[DD-RSH-CAM with spin-orbit coupling] LaAgZnAs₂ (P2/m): calculated band gap = 0.34 eV
[DFT (r2SCAN)] Zr3S (P42/n): K0 = 126 GPa
[DFT (r2SCAN)] CaAu₃Ga₂ (Pnma), no spin: calculated band gap = 0.00 eV
[AFQMC on cohesion (with the RPA's size correction)] Na₂BeSe₂ (Ibam): E_coh (AFQMC) = 3.37 eV/atom, correlation fraction of the cohesive energy (E_coh^corr/E_coh) = 31 %
[DFT (r2SCAN)] LiBaN (Pnma): elastic shear modulus = 11 GPa, Young's modulus = 31 GPa
[DFT (r2SCAN)] BaPt₂Sn₂ (P2₁/m): mass per unit volume = 10.46 g cm⁻³, energy above the convex hull of competing phases = -49 meV atom⁻¹, cohesive energy Ec = 4.83 eV/atom, total density of states (TDOS) at EF = 0.43 per eV per atom
[r2SCAN+rVV10] Ti₅Te₄ (I4/m), no spin: ΔEf = -0.79 eV/atom
[DFT (r2SCAN)] X2-Lu2SiO5 (C2/c): calculated band gap = 5.02 eV [measured: optical gap 6.6 eV (8 K)]
[DFT (r2SCAN)] LaPdCuGa₂(103) slab (P4/nmm): surface energy = 1.12 J m⁻²
[DFT (r2SCAN)] ScSbTe3 (Pnma): volume = 33.8 Å³ per atom
[DFT (r2SCAN)] Ca₂(O₂)F₂ (C2/m): magnetic moment = 0.00 μ_B/atom
[G₀W₀@r2SCAN] Mg4TiN4 (P-1): calculated Eg,dir − Eg (G0W0, no excitonic effects) = 0.15 eV
[DFT (r2SCAN)] rutile-type SiO₂(310) slab: surface energy = 1.66 J m⁻² [measured: SiO2 (phase not stated): mean surface energy 0.287 J/m²]
[DFT (r2SCAN)] TiCoPt₂ (P4/mmm): magnetic moment = 0.00 μ_B/atom
[DFT (r2SCAN)] Y₄FeGe₈ (Pmm2): ΔEf = -0.61 eV/atom
[DFT (r2SCAN)] CrB-type LuGa (remark: the magnetic order is undecided): largest atomic magnetic moment = 0.07 Bohr magnetons, magnetization = 0.05 T, abs(P(EF)) = 27 %, min(E_non-FM) − EFM = 3 meV per magnetic atom
[DFT (r2SCAN)] LaCoNiAs₂ (P4/nmm): elastic shear modulus = 64 GPa, Young's modulus = 166 GPa
[DFT (r2SCAN)] Gd₂Ni₈P (Amm2) (remark: the magnetic order is undecided): magnetic moment = 1.16 μ_B/atom
[r2SCAN+rVV10] Zn₅In₂Te₈(021) slab (P2): surface energy = 0.47 J m⁻²
[the RPA on the volume (on r2SCAN's orbitals)] CrB-type SrSi: RPA equilibrium volume = 27.20 Å³ per atom [measured: volume 27.64 Å³/atom (diffraction)]
[DFT (r2SCAN)] La₂SnTe (I4₁/amd): magnetic moment = 0.00 μ_B/atom
[r2SCAN+U] ZnCoSi2O6 (C2/c): volume = 11.0 Å³ per atom
[DFT (r2SCAN)] Ti3MoGa2 (P-3m1): ΔEf = -0.51 eV/atom
[r2SCAN+U] α-Fe₂O₃ (R3̄c): mass per unit volume = 5.23 g cm⁻³ [measured: density 5.24 g/cm³ (hexagonal)]
[DFT (r2SCAN)] Fe₅Ga₃Ge₂ (Cmcm): volume = 13.8 Å³ per atom
[DFT (r2SCAN)] LiAg₂F₄ (Fddd): ΔE for F₂ release = 3.32 eV per molecule, mass loss as F₂ in the first decomposition step = 2.2 %
[DFT (r2SCAN)] ScMoSi (P-62m): mass per unit volume = 5.56 g cm⁻³, energy above the convex hull of competing phases = 148 meV atom⁻¹, cohesive energy Ec = 5.29 eV/atom, total density of states (TDOS) at EF = 0.57 per eV per atom
[r2SCAN+U] CaMn₂F₆ (P4₂/mnm): volume = 14.0 Å³ per atom
[r2SCAN+rVV10] Ba4SnS5 (Cm): mass per unit volume = 4.41 g cm⁻³, energy above the convex hull of competing phases = 65 meV atom⁻¹, cohesive energy Ec = 4.79 eV/atom
[DFT (r2SCAN)] BeSiP2 (I-42d): mass per unit volume = 2.46 g cm⁻³, energy above the convex hull of competing phases = -153 meV atom⁻¹, cohesive energy Ec = 4.27 eV/atom
[DFT (r2SCAN)] BaSiO₃ (P1̄): elastic shear modulus = 25 GPa, Young's modulus = 66 GPa
[DFT (r2SCAN)] K₂CdZnF₆ (P4/mmm): mass per unit volume = 4.09 g cm⁻³, energy above the convex hull of competing phases = 21 meV atom⁻¹, cohesive energy Ec = 3.70 eV/atom